DFT results

formula, space group, system, functional, remark, result, experimental value
WTe2, P-6m2, "sheet, 1 layer", rVV10, -, cleavage energy E_cl 0.4 J/m², -
HfZr₂N, No. 71, "(100)-oriented surface, 9.9 Å film", HSE06, -, calculated band gap 0.0 eV, -
LaPdSn, Pnma, "(001) surface, 11.9 Å film", GGA-PBEsol, -, γ_surf 1.3 J/m², -
Ba₂SiSe₄, No. 40, "neutral vacancy on the Si sublattice (V_Si), 28-atom cell", r²SCAN, -, average outward breathing displacement of the defect's nearest neighbours -0.399 Å; max. displacement of host atoms 2.585 Å, -
tetragonal FeSi₂, -, "(110)-oriented surface, 11.4 Å film", r²SCAN, -, electron work function 4.9 eV, "FeSi2 (Cmce): work function = 4.7 eV (film, ultraviolet photoelectron spectroscopy)"
YPt₄GaAl₂, No. 166, "Zn substitutional on Ga (Zn_Ga), 1 in 4", HSE06, -, ΔE_sub 0.2 eV, -
Hf₂Ta₃VC₆, No. 12, "neutral vacancy on the C sublattice (v_C) (next to 3 Hf and 3 Ta), 36-atom cell, from the pure elements", PET-OMAD-S (machine-learned potential), -, E_form 1.1 eV, -
ZnMoF₆, No. 148, "(112̄0)-oriented surface, 7.8 Å film", r2SCAN+rVV10, -, net magnetic moment μ 0.2 μ_B/atom, -
HfTi2V2N5, I4/mmm, "(110) surface, 4.2 Å film", LDA, -, electron work function 3.0 eV, -
ScNi₂B₂C, No. 139, "(100)-oriented surface, 8.4 Å film", LDA, -, density of states N(E) averaged over approximately E_F ± 0.2 eV 0.577 states/eV per atom, -
In₂GeSTe₂, No. 107, "(110)-oriented surface, 8.9 Å film", GGA-PBEsol, doubtful: the cell's symmetry or starting geometry may have kept it from a lower structure, electron work function 4.4 eV, -
BaSr, No. 141, "(110)-oriented surface, 10.1 Å film", N12-SX, doubtful: it includes the strain energy of another functional's geometry, γ_surf 0.4 J/m², -